Computed values

compound; space group; system; theory; remark; result; measured
Ti2NbN3; P-3m1, no. 164; -; GGA-PBE; -; "cell length a 3.036 Å; cell parameter along the c axis 7.504 Å; ρ 6.394 g cm⁻³; mean nearest-neighbour (NN) spacing 2.137 Å; shortest Nb–neighbor distance in the first coordination shell 2.201 Å; maximum distance from Nb to its first-shell neighbors 2.201 Å"; -
hexagonal zinc indium sulfide; P63mc, no. 186; -3% uniaxial strain along [1-100]; PBE+D3(BJ); -; "cell length a 3.809 Å; cell parameter along the c axis 24.50 Å; ρ 4.473 g cm⁻³; mean nearest-neighbour (NN) spacing 2.434 Å; shortest S–neighbor distance in the first coordination shell 2.283 Å; maximum distance from S to its first-shell neighbors 2.724 Å"; "unstrained ZnIn2S4 ((III)a layered polytype, R3m): density = 4.42 g/cm³; unstrained ZnIn2S4 (polytype IIb, P63mc): a = 3.85, c = 24.68 Å (300 K)"
trirutile zinc tantalate; -; -1.6% uniaxial strain along [110]; GGA-PBE; -; "cell length a 4.759 Å; cell parameter along the c axis 9.323 Å; ρ 8.230 g cm⁻³; mean nearest-neighbour (NN) spacing 2.006 Å; shortest O–neighbor distance in the first coordination shell 1.984 Å; maximum distance from O to its first-shell neighbors 2.175 Å"; -
ZnMn3S4; P-3m1, no. 164; at 1.5 GPa; GGA-PBE; -; "cell length a 3.570 Å; cell parameter along the c axis 11.84 Å; ρ 4.554 g cm⁻³; mean nearest-neighbour (NN) spacing 2.529 Å; mean distance between the zinc site and the 6 closest atoms 2.536 Å"; -
Ba3Cd2As4; C2/m, no. 12; -0.5% biaxial strain in the (100) plane; GGA-PBE; -; "cell length a 17.28 Å; unit-cell parameter b 4.622 Å; cell parameter along the c axis 7.366 Å; ρ 5.696 g cm⁻³; mean nearest-neighbour (NN) spacing 2.915 Å; shortest Ba–neighbor distance in the first coordination shell 3.317 Å"; Ba3Cd2As4 (C2/m): a = 17.089, b = 4.608, c = 7.304 Å (single crystal, 296 K, single-crystal X-ray diffraction, on the paper's own axes)
MnFe2CoNi2; P2/m, no. 10; -; GGA-PBE; -; "cell length a 4.168 Å; unit-cell parameter b 2.760 Å; cell parameter along the c axis 6.239 Å; ρ 8.119 g cm⁻³; mean nearest-neighbour (NN) spacing 2.459 Å; angle between the a and c axes of the conventional cell 102.3 deg"; -
BAlNSb; Pmm2, no. 25; at 3 GPa; GGA-PBEsol; -; "cell length a 2.759 Å; unit-cell parameter b 3.746 Å; cell parameter along the c axis 5.400 Å; ρ 5.165 g cm⁻³; mean nearest-neighbour (NN) spacing 1.875 Å; shortest N–neighbor distance in the first coordination shell 1.566 Å"; -
W3MoO12; P4, no. 75; -0.5% biaxial strain in the (001) plane; GGA-PBEsol; -; "cell length a 5.214 Å; cell parameter along the c axis 7.893 Å; ρ 6.497 g cm⁻³; mean nearest-neighbour (NN) spacing 1.825 Å; shortest W–neighbor distance in the first coordination shell 1.752 Å; maximum distance from W to its first-shell neighbors 1.902 Å"; -
CoNiSi4; R-3m, no. 166; -; r²SCAN; -; "cell length a 3.767 Å; cell parameter along the c axis 18.50 Å; ρ 5.038 g cm⁻³; mean nearest-neighbour (NN) spacing 2.290 Å; shortest Ni–neighbor distance in the first coordination shell 2.320 Å; maximum distance from Ni to its first-shell neighbors 2.345 Å"; -
TiMo6Al; Pm-3; -1.5% uniaxial strain along [111]; GGA-PBE; -; "cell length a 4.997 Å; ρ 8.659 g cm⁻³; mean nearest-neighbour (NN) spacing 2.567 Å; shortest Al–neighbor distance in the first coordination shell 2.780 Å; maximum distance from Al to its first-shell neighbors 2.808 Å; mean ε_trans 0.536 %"; -
LiH (lithium hydride); Fm-3m, no. 225; -2.4% biaxial strain in the (111) plane; GGA-PBEsol; -; "cell length a 3.920 Å; ρ 0.877 g cm⁻³; mean nearest-neighbour (NN) spacing 1.960 Å; shortest H–neighbor distance in the first coordination shell 1.960 Å; maximum distance from H to its first-shell neighbors 1.960 Å; strain along the (111) plane normal 0.216 %"; "unstrained LiH (NaCl type, Fm-3m): a = 4.08 Å (298 K); unstrained LiH (rock-salt, Fm-3m): density = 0.77 g/cm³"
Ba2ZrSnO6; P4/mmm, no. 123; -; GGA-PBEsol; -; "cell length a 4.169 Å; cell parameter along the c axis 8.269 Å; ρ 6.708 g cm⁻³; mean nearest-neighbour (NN) spacing 2.241 Å"; -
w-boron nitride; -; -; GGA-PBEsol; -; "cell length a 2.542 Å; cell parameter along the c axis 4.205 Å; ρ 3.501 g cm⁻³; mean nearest-neighbour (NN) spacing 1.560 Å; shortest B–neighbor distance in the first coordination shell 1.560 Å; maximum distance from B to its first-shell neighbors 1.575 Å"; a = 2.55, c = 4.213 Å (w-BN, 298 K, X-ray structural analysis), density = 3.48 g/cm³ (wurtzite, 300 K)
HfTiVN3; I4mm, no. 107; -2.4% biaxial strain in the (001) plane; GGA-PBEsol; -; "cell length a 2.959 Å; cell parameter along the c axis 13.07 Å; ρ 9.268 g cm⁻³; mean nearest-neighbour (NN) spacing 2.049 Å; shortest Ti–neighbor distance in the first coordination shell 2.002 Å; maximum distance from Ti to its first-shell neighbors 2.325 Å"; -
Sc2PCl; Fmmm, no. 69; at 6 GPa; r²SCAN; -; "cell length a 6.889 Å; unit-cell parameter b 7.435 Å; cell parameter along the c axis 11.65 Å; ρ 3.480 g cm⁻³; mean nearest-neighbour (NN) spacing 2.569 Å; shortest Cl–neighbor distance in the first coordination shell 2.511 Å"; -
WMo4S10; Cm, no. 8; +1% biaxial strain in the (100) plane; PBE+D3(BJ); -; "cell length a 14.97 Å; unit-cell parameter b 3.185 Å; cell parameter along the c axis 11.01 Å; ρ 5.630 g cm⁻³; mean nearest-neighbour (NN) spacing 2.400 Å; shortest Mo–neighbor distance in the first coordination shell 2.396 Å"; -
L21 TiFe2Sn; -; -; r²SCAN; -; "cell length a 5.995 Å; ρ 8.580 g cm⁻³; mean nearest-neighbour (NN) spacing 2.596 Å; shortest Ti–neighbor distance in the first coordination shell 2.596 Å; maximum distance from Ti to its first-shell neighbors 2.596 Å"; a = 6.065 Å (L2_1 full Heusler, 300 K, synchrotron powder XRD)
Mg4CdS5; I-4m2; -; GGA-PBEsol; -; "cell length a 4.029 Å; cell parameter along the c axis 28.29 Å; ρ 2.675 g cm⁻³; mean nearest-neighbour (NN) spacing 2.453 Å"; -
La2FeScO6; R-3, no. 148; -3% uniaxial strain along [0001]; GGA-PBE; doubtful: the run may have ended in a false, metastable or unconverged electronic or spin state; "cell length a 5.687 Å; cell parameter along the c axis 13.01 Å; ρ 6.490 g cm⁻³; mean nearest-neighbour (NN) spacing 2.054 Å; shortest La–neighbor distance in the first coordination shell 2.433 Å; maximum distance from La to its first-shell neighbors 2.433 Å"; -
NaCoF4; Cmmm, no. 65; -1% biaxial strain in the (001) plane; GGA-PBEsol; -; "cell length a 6.822 Å; unit-cell parameter b 7.057 Å; cell parameter along the c axis 3.144 Å; ρ 3.465 g cm⁻³; mean nearest-neighbour (NN) spacing 1.953 Å; shortest F–neighbor distance in the first coordination shell 1.822 Å"; -
GaB5N5P; P3m1, no. 156; +1.2% biaxial strain in the (0001) plane; GGA-PBE; -; "cell length a 2.813 Å; cell parameter along the c axis 13.94 Å; ρ 3.908 g cm⁻³; mean nearest-neighbour (NN) spacing 1.628 Å; shortest P–neighbor distance in the first coordination shell 1.822 Å; maximum distance from P to its first-shell neighbors 1.970 Å"; -
Sc4YN5; I4/mmm, no. 139; -0.5% uniaxial strain along [001]; GGA-PBEsol; -; "cell length a 3.235 Å; cell parameter along the c axis 22.62 Å; ρ 4.751 g cm⁻³; mean nearest-neighbour (NN) spacing 2.206 Å; shortest N–neighbor distance in the first coordination shell 2.184 Å; maximum distance from N to its first-shell neighbors 2.371 Å"; -
BaCaTi2O6; Amm2; -; GGA-PBE; -; "cell length a 7.843 Å; unit-cell parameter b 5.633 Å; cell parameter along the c axis 5.712 Å; ρ 4.857 g cm⁻³; mean nearest-neighbour (NN) spacing 2.026 Å"; -
V2S2O11; C2/c, no. 15; -; PBE+U; -; "cell length a 15.33 Å; unit-cell parameter b 5.499 Å; cell parameter along the c axis 10.19 Å; angle between the a and c axes of the conventional cell 108.6 deg"; -